| Compound | Symmetry | Case | Theory | Calculated max. energy gap near E<sub>F</sub> [eV] | Calculated gap between the highest occupied and lowest unoccupied levels [eV] | measured |
|---|---|---|---|---|---|---|
| cubic Hf3N4 | I-43d | Zn substituting for Hf, 4.17% Zn | DFT-PBEsol | 1.131 | 0.000 | undoped Hf3N4 (I-43d): band gap = 1.8 eV (at an unstated temperature, by x-ray absorption and emission) |
| K<sub>4</sub>H<sub>3</sub>Cl | Cmmm | chlorine-site bromine, 1 in 8 | AM05 | 3.615 | 3.615 | - |